- Tl2WCl6 [Fm-3m], (111) surface, 5.8 Å film: r2SCAN+SOC work function 4.6 eV
- Ni5Pd, (100) thin film, about 8 Å thick ({110} on the underlying cubic axes), with Pt for the outermost Ni: r²SCAN density of states within about 0.2 eV of the Fermi energy 1.087 states/eV per atom, spin polarisation of the electronic states near the Fermi level -58.98 %, maximum local spin moment 0.945 Bohr magnetons
- ZrTi2Se4Te2 [C2/m]: r²SCAN (remark: doubtful: it includes the strain energy of another functional's geometry) enthalpy of formation -1.2 eV atom⁻¹
- NiTeSe [P3m1], (11-20) surface plane, 7.4 Å film: MACE-MPA-0 (machine-learned potential) surface energy σ 0.6 J m-2
- CrNaSe2 [R-3m], (11-20) surface plane, 7.4 Å film: LDA magnetic moment per atom 0.8 μB per atom
- 4H-silicon carbide: HSE theoretical electronic band gap 3.2 eV; vs lab value: band gap 3.2 eV (4H, scanning tunnelling spectroscopy)
- Al4GaAs5 [Cm], (010) surface plane, 6.0 Å film: GGA-PBEsol electron affinity 5.1 eV
- Al2Ga2Sb3As [R3m], (11-20) surface plane, 4.3 Å film: r2SCAN+D4 (remark: doubtful: it includes the strain energy of another functional's geometry) surface energy σ 0.6 J m-2
- HZO (HfZrO4) [I-4m2]: GGA-PBEsol (remark: doubtful) hole effective mass (harmonic mean over directions) 1.108 m₀
- PtZrGe2 [Pmn21], (010) surface plane, 6.2 Å film: GGA-PBEsol density of states within about 0.2 eV of the Fermi energy 0.587 states/eV per atom
- Ga2AlP3 [Imm2], (100) surface, 3.9 Å film: GGA-PBE ionization potential 5.6 eV
- Al2PAs [P3m1], Al-site Hg (next to 3 As and 1 P), 1 in 18: GGA-PBEsol substitutional energy 2.0 eV